DFT results

Formula	Symmetry	System	expt.	Theory	V/N [Å³ per atom]
Mo₃WTe₂S₂Se₄	Pm, No. 6	4 + 4 superlattice	-	HSE06+D3	20.8
LuHBr2	P63/mmc	-	-	PET-OMAD-S+D3(BJ) (machine-learned potential)	19.3
BaZnO2	R-3m	-	BaZnO2 (P3121): volume 17.00 Å³/atom (diffraction)	r2SCAN	22.2
Ti₂Sn	P6₃/mmc, No. 194	-	volume 17.81 Å³/atom (diffraction)	SevenNet-0 (machine-learned potential)	18.5
Zr₂TeSe	Pmc2₁, No. 26	-	-	HSE06	22.4
ZrTaCo	Fmmm	-	-	PBEsol	16.1
cubic CaGeO₃ perovskite	Pm-3m, No. 221	-	CaGeO3 (Pnma): volume 10.32 Å³/atom (diffraction)	AFQMC	10.4
W₂IrRh	Pmma, No. 51	2 + 2 superlattice	-	AM05	14.4